1. Li2Pb (space group Fm-3m): PBEsol (remark: without LO-TO splitting) highest-frequency Γ mode without LO–TO splitting 269 1/cm
2. MnAlPb (space group P4/nmm): PBE near-Fermi-level density of states (DOS, window half-width ≈ 0.2 eV) 0.495 states/eV per atom, spin polarization ratio near the Fermi energy 27.71 %, highest spin moment of any atom 2.550 Bohr magnetons
3. K2TaNbO6 (space group P4/mmm), +3% uniaxial strain along [100]: PET-OMat-S (machine-learned potential) lowest zone-center optical phonon frequency (negative if imaginary) -310.3 1/cm
4. cubic indium(III) phosphide (space group F-43m, no. 216): PET-OMat-S+D3(BJ) (machine-learned potential) (remark: without LO-TO splitting) highest-frequency Γ mode without LO–TO splitting 296 1/cm [observed: highest zone-centre phonon = 308.2 cm⁻¹ (zincblende, 4.2 K, quoted from earlier work)]
5. Al2PSb (space group P3m1, no. 156): vdW-DF-C09 theoretical VBM–CBM gap 0.32 eV
6. CoNiGe2 (space group Pmc21), +1.5% biaxial strain in the (100) plane: PET-OMat-S (machine-learned potential) volume per atom 13.5 Å^3/atom
7. K3PtFeO4 (space group Cmcm, no. 63): PBE+U highest spin moment of any atom 4.150 Bohr magnetons
8. GaBN2 (space group R3m), at 10 GPa: LDA volume per atom 8.1 Å^3/atom
9. WMoN2 (space group Pmm2, no. 25): PET-OMat-S (machine-learned potential) bulk modulus K 353 GPa
10. Co4NiSi10 (space group Immm, no. 71): AM05 near-Fermi-level density of states (DOS, window half-width ≈ 0.4 eV) 0.290 states/eV per atom
11. alpha-titanium(II) oxide (space group C2/m, no. 12), +1% (001) biaxial strain: SevenNet-l3i5 (machine-learned potential) volume per atom 11.0 Å^3/atom [observed: unstrained TiO (C2/m): volume = 10.80 Å³/atom (diffraction)]
12. Hf3S4Se2 (space group P-3m1, no. 164): optB88-vdW direction-averaged hole mass m_h (harmonic mean) 0.314 mₑ
13. BaSr2Cl6 (space group P-6, no. 174), -4.5% (0001) biaxial strain: r2SCAN (remark: doubtful) direction-averaged hole mass m_h (harmonic mean) 1.320 mₑ
14. HfSnO4 (space group P2/c): PBEsol mass density 7.233 g/cm^3, nearest-neighbor distance averaged over all atoms 2.047 Å, a-axis lattice constant 5.631 Å, cell parameter along the b axis 5.628 Å, lattice parameter c 5.966 Å, lattice angle β of the conventional cell 118.7 deg
15. In6NP3Sb2 (space group P3m1, no. 156), -2.4% strain applied along the [1-100] axis: r2SCAN volume per atom 26.6 Å^3/atom
16. gallium orthoniobate (space group Pmc21, no. 26), under +0.75% shear between [100] and [010]: SevenNet-0 (machine-learned potential) E_strain 0.112 meV per atom, shear stress 0.278 GPa
17. SiGe7 (space group Pmm2), +1.5% shear strain between [100] and [010]: PBE nearest-neighbor distance averaged over all atoms 2.465 Å, shortest Si nearest-neighbour distance 2.439 Å, first-shell Si bond distance (max.) 2.451 Å
18. BiSbSe3 (space group R3m, no. 160): PBE+D3(BJ) lowest zone-center optical phonon frequency (negative if imaginary) 48.60 1/cm
19. sodium chromium oxide (space group C2/m, no. 12), +3% strain applied along the [001] axis: PBEsol magnetization M 0.00 μ_B/atom
20. CuCrVO4 (space group Imma): r2SCAN magnetization M 0.00 μ_B/atom
21. Ba2ZrTiO6 (space group P4mm, no. 99), -3% (001) biaxial strain: AM05 theoretical lowest direct bandgap 2.554 eV
22. RhCo3 (space group Cmmm, no. 65), +0.8% (010) biaxial strain: revPBE magnetization M 1.47 μ_B/atom
23. MgZn2O3 (space group Cm, no. 8), +2.4% strain applied along the [100] axis: PBE (remark: doubtful: the differences between the cells may be largely numerical noise or rounding) direction-averaged hole mass m_h (harmonic mean) 0.745 mₑ
24. NaLiTa2O6 (space group R3), -1% biaxial strain in the (10-10) plane: PBE direction-averaged hole mass m_h (harmonic mean) 2.721 mₑ, E_strain 2.076 meV per atom, mean in-plane stress σ_∥ (positive = tensile) -2.615 GPa